Calculated properties

formula & symmetry & system & functional & remark & result & lab value \\
\hline
trigonal Hg$_{4}$Mg$_{2}$S$_{3}$Se$_{3}$ & P3m1 & - & DFT-PBEsol & - & atomic volume 26.3 Å³ per atom & - \\
tetragonal LuNi$_{2}$Si$_{2}$ & I4/mmm & - & rSCAN & - & average DOS within approximately ±0.2 eV of the Fermi level 0.569 states/eV per atom & - \\
trigonal GaIn$_{3}$S$_{2}$Se$_{2}$ & P3m1 & biaxially strained by -1.5% in the (0001) plane & PBE+D3(BJ) & - & computed minimum direct band gap 0.851 eV & - \\
hexagonal AsBGaN & P$\bar{6}$m2 & at 0.5 gigapascals & HSEsol & - & computed band gap 0.35 eV & - \\
rhombohedral AlO$_{6}$Ti$_{3}$ & R3 & - & DFT-PBE & - & average DOS within approximately ±0.2 eV of the Fermi level 0.595 states/eV per atom & - \\
tetragonal Co$_{8}$Nb$_{3}$Ti & P$\bar{4}$m2 & biaxially strained by -1% in the (001) plane & DFT-PBE & - & atomic volume 12.4 Å³ per atom & - \\
monoclinic GeN$_{2}$OSi & Cm & -1.2% uniaxial deformation along [001] & PET-OMAD-S (machine-learned potential) & - & strain energy per atom 1.533 meV per atom; axial stress under uniaxial loading (tensile positive) -3.141 GPa & - \\
monoclinic CoPS$_{3}$ & C2/m & - & rVV10 & - & magnetization M 0.20 μB per atom & - \\
cubic Cu$_{2}$PtTi & F$\bar{4}$3m & - & SevenNet-0 (machine-learned potential) & - & lowest optical-branch frequency at the BZ center (negative for an imaginary mode) 82.47 cm-1 & - \\
AlAs & - & biaxially strained by -4.5% in the (001) plane & DFT-r2SCAN & - & strain energy per atom 38.15 meV per atom; mean biaxial stress (tension positive) -6.232 GPa & - \\
trigonal Ca$_{2}$CdHgS$_{4}$ & P3m1 & - & DFT-PBE & doubtful & average ε$_{∞}$ 5.659; long-wavelength refractive index n$_{∞}$ averaged over polarisation directions 2.379 & - \\
trigonal Ga$_{4}$S$_{3}$Se & P3m1 & - & HSE06@PBE & - & computed band gap 2.11 eV & - \\
tetragonal B$_{2}$FeNi & I$\bar{4}$m2 & (110) in-plane biaxial strain of -4.5%, no out-of-plane cell relaxation & DFT-PBEsol & - & mean nearest-neighbour distance 1.863 Å; d$_{min}$(B–first shell) 1.750 Å; maximum distance from B to its first-shell neighbors 1.750 Å & - \\
monoclinic NOTa & C2/m & +1.6% uniaxial deformation along [100] & MACE-MPA-0 (machine-learned potential) & - & strain energy per atom 2.429 meV per atom; axial stress under uniaxial loading (tensile positive) 3.456 GPa & - \\
monoclinic In$_{2}$N$_{5}$Sc$_{2}$Y & Cm & - & SevenNet-0 (machine-learned potential) & without LO-TO splitting & highest Γ-point phonon frequency 549 cm-1 & - \\
monoclinic As$_{2}$In$_{3}$Sb & Cm & - & DFT-PBE & - & mass density 5.348 g/cc; mean nearest-neighbour distance 2.709 Å; length of lattice vector a 23.27 Å; lattice parameter b 4.488 Å; c lattice constant 7.767 Å; β angle of the conventional unit cell 109.4 degrees & - \\
trigonal AlGaInN$_{3}$ & P3m1 & - & PBE+D3(BJ) & - & electron effective mass m* 0.27 m_e & - \\
hexagonal NiPt & P$\bar{6}$m2 & +2.4% uniaxial deformation along [0001] & DFT-PBEsol & - & avg. transverse strain ε$_{T}$ -0.676 % & - \\
tetragonal Br$_{5}$CoCs$_{3}$ & I4/mcm & ↑↓↑↓ spin stacking of (101) planes & DFT-PBE & - & largest local magnetic moment (spin contribution) 2.350 μ_B; energy relative to the ferromagnetically initialized state -0.09 meV per Co atom & - \\
tetragonal O$_{6}$Pb$_{2}$SnZr & I4mm & - & r2SCAN+rVV10 & - & electron effective mass m* 0.33 m_e & - \\
hexagonal CuLaSn & P6$_{3}$/mmc & - & WC & doubtful & average DOS within approximately ±0.2 eV of the Fermi level 0.272 states/eV per atom & - \\
orthorhombic AuCuSn$_{8}$ & C222 & - & DFT-PBE & - & E$_{form}$ -0.02 eV per atom & - \\
rhombohedral InP & R$\bar{3}$m & - & DFT-PBEsol & - & atomic volume 25.5 Å³ per atom & InP (F-43m): volume = 25.03 Å³/atom (diffraction) \\
hexagonal Hg$_{2}$La & P6/mmm & (0001) in-plane biaxial strain of -3%, no out-of-plane cell relaxation & DFT-r2SCAN & - & average DOS within approximately ±0.2 eV of the Fermi level 0.719 states/eV per atom; mean carrier speed at the Fermi energy 5.018 10⁵ m/s; strain energy per atom 30.57 meV per atom; mean biaxial stress (tension positive) -6.611 GPa & - \\
cubic CuO$_{4}$Rh$_{2}$ & Fd$\bar{3}$m & at 3 gigapascals & MACE-MPA-0 (machine-learned potential) & - & atomic volume 11.2 Å³ per atom & CuO4Rh2 (I41/amd) at ambient pressure: volume = 10.76 Å³/atom (295 K, diffraction) \\
trigonal Al$_{2}$C$_{4}$Nb$_{3}$W$_{3}$ & P3m1 & - & DFT-PBE & - & average DOS within approximately ±0.4 eV of the Fermi level 0.481 states/eV per atom & - \\
trigonal Ni$_{4}$O$_{9}$Ta$_{2}$ & P$\bar{3}$c1 & - & DFT-r2SCAN & - & computed band gap on the k-point mesh, which may exceed the true gap (0 if below 0.1 eV) 2.51 eV & - \\
tetragonal O$_{6}$SnSr$_{2}$Zr & P4/m & - & DFT-PBEsol & - & computed band gap 3.40 eV & - \\
orthorhombic CoSiV & Pnma & biaxially strained by -1% in the (100) plane & DFT-PBE & - & maximum distance from Co to its first-shell neighbors 2.293 Å; relative change in the (100) interplanar spacing 0.873 % & - \\
orthorhombic CoFe$_{2}$Ni & Pmma & - & DFT-PBEsol & doubtful & average DOS within approximately ±0.4 eV of the Fermi level 1.234 states/eV per atom; spin polarisation near the Fermi level -15.63 % & - \\
Sr2TiPbO6 & Amm2 & on the lattice of Ba2TiPbO6 & DFT-r2SCAN & - & mean nearest-neighbour distance 2.083 Å; mean distance d$_{avg}$ of the 11 nearest atoms from the Sr site 2.936 Å & - \\
Ba2ZrSnO6 & P4/mmm & - & vdW-DF-cx & - & electron effective mass m* 0.39 m_e & - \\